With PET-OMat-S (machine-learned potential), we obtain for Co<sub>2</sub>FeSi (Fm-3m) a formation energy of -0.37 eV atom⁻¹. Experiment gives Co2FeSi (Fm-3m) a formation enthalpy of -154 kJ/mol (powder, 298 K, high-temperature direct synthesis calorimetry).

Calculations on ordered Cd<sub>0.5</sub>Hg<sub>0.5</sub>S<sub>0.5</sub>Se<sub>0.5</sub> (R3m) with PET-MAD-S 1.6 (machine-learned potential) yield a formation energy of -0.52 eV atom⁻¹.

Calculations on In<sub>6</sub>N<sub>2</sub>P<sub>2</sub>SbAs (P3m1) ((2+2) SL) with PET-OMat-S (machine-learned potential) yield a formation energy of 0.08 eV atom⁻¹.

Calculations on cubic strontium fluoride with PET-MAD-S 1.6+D3(BJ) (machine-learned potential) yield a formation energy of -4.31 eV atom⁻¹. Experiment gives SrF2 (Fm-3m) a formation enthalpy of -289 kcal/mol, or -4.18 eV/atom (298 K).

With PET-MAD-S 1.6 (machine-learned potential), we obtain for ordered Cd<sub>0.5</sub>Hg<sub>0.5</sub>S<sub>0.5</sub>Te<sub>0.25</sub>Se<sub>0.25</sub> (Pm) ((2+2) SL) a formation energy of -0.47 eV atom⁻¹.

Calculations on PdNiSiGe (P2<sub>1</sub>) ((2+2) SL) with DFT (LDA) yield a formation energy of -0.44 eV atom⁻¹.

Calculations on ordered Hf<sub>0.5</sub>Ti<sub>0.5</sub>H<sub>2</sub> (P4/nmm) ((2+2) SL) with MACE-MPA-0 (machine-learned potential) (remark: doubtful: it relaxed to a cell whose proportions differ from the given one's by over 8%) yield a formation energy of -0.56 eV atom⁻¹.

Calculations on Mg<sub>2</sub>LiAu (R-3m) ((2+2) SL) with DFT-PBEsol yield a formation energy of -0.40 eV atom⁻¹.